crystal, symmetry, system, expt., functional, remark, result
trigonal ordered Ga0.5Al0.5N, P3m1, +1% uniaxial strain along [1-100], -, PBE, -, lattice constant a 3.194 Å; lattice constant c 10.26 Å; density 4.600 g/cm³; mean distance to the nearest neighbour 1.927 Å; shortest distance from Al to its first shell of neighbours 1.909 Å; longest distance from Al to its first shell of neighbours 1.932 Å
monoclinic BaSrNb4O12, P2/m, -, -, PBEsol, -, density 4.920 g/cm³; mean distance to the nearest neighbour 2.049 Å; lattice constant a 5.300 Å; lattice constant b 9.183 Å; lattice constant c 5.468 Å; β of the conventional cell 90.04 °
CaF2-type NiSi2, -, -2% uniaxial strain along [001], -, r2SCAN, -, lowest optical phonon at the zone centre (negative if imaginary) 318.7 cm⁻¹
hexagonal InGaO3, -, -, -, MACE-MPA-0 (machine-learned potential), -, formation energy -1.88 eV per atom
monoclinic Ti2V2Si3Ge, Pm, -, -, PET-MAD-S 1.6 (machine-learned potential), without LO-TO splitting, highest zone-center phonon 480 cm⁻¹
orthorhombic CoCuSi2, Pmc21, +2% biaxial strain in the (001) plane, -, WC, -, density of states within about 0.2 eV of the Fermi level 0.324 states/eV per atom
B1 ScN, -, "+3% biaxial strain in the (001) plane, other dimensions held", -, LDA, -, "energy relative to the unstrained cell 30.60 meV/atom; mean in-plane stress, positive in tension 13.89 GPa"
willemite-II Si3N4, I-43d, at 1.5 GPa, Si3N4 (hexagonal) at ambient pressure: density 3.2 g/cm³ (293 K), PBE, -, density 3.426 g/cm³; mean distance to the nearest neighbour 1.753 Å; shortest distance from Si to another atom 1.753 Å
trigonal ordered MoSe1.5Te0.5, P3m1, -0.75% biaxial strain in the (0001) plane, -, MACE-MPA-0+D3(BJ) (machine-learned potential), -, "energy relative to the unstrained cell 1.211 meV/atom; mean in-plane stress, positive in tension -1.232 GPa"
high-temperature clinoenstatite (MgSiO3), C2/c, -1.5% biaxial strain in the (001) plane, unstrained MgSiO3 (Pbca): volume 10.40 Å³/atom (diffraction), PW91, -, volume 10.9 Å³ per atom
rhombohedral SrMgS2, R-3m, -, -, PBEsol, -, bulk modulus 64 GPa
R8 Si, R-3, -, Si (Fd-3m): volume 20.02 Å³/atom (diffraction), MACE-MPA-0 (machine-learned potential), doubtful: this method may have relaxed the cell to another structure than the given one, volume 18.4 Å³ per atom
orthorhombic Ba3ZrTi2O9, Pmm2, "+3.6% biaxial strain in the (001) plane, other dimensions held", -, PBE, -, "energy relative to the unstrained cell 35.18 meV/atom; mean in-plane stress, positive in tension 10.51 GPa"
trigonal In4ScAlAs5N, P3m1, -, -, r2SCAN, -, formation energy -0.43 eV per atom
BaSrZr2O6, P4/mmm, -4.5% biaxial strain in the (001) plane, -, LDA, -, electron effective mass 0.45 electron masses
cubic SrLaFeTiO6, F-43m, +0.75% uniaxial strain along [111], -, PBEsol, -, lattice constant a 7.647 Å; density 6.331 g/cm³; mean distance to the nearest neighbour 2.054 Å; shortest distance from Sr to its first shell of neighbours 2.695 Å; longest distance from Sr to its first shell of neighbours 2.715 Å; mean transverse strain -0.209 %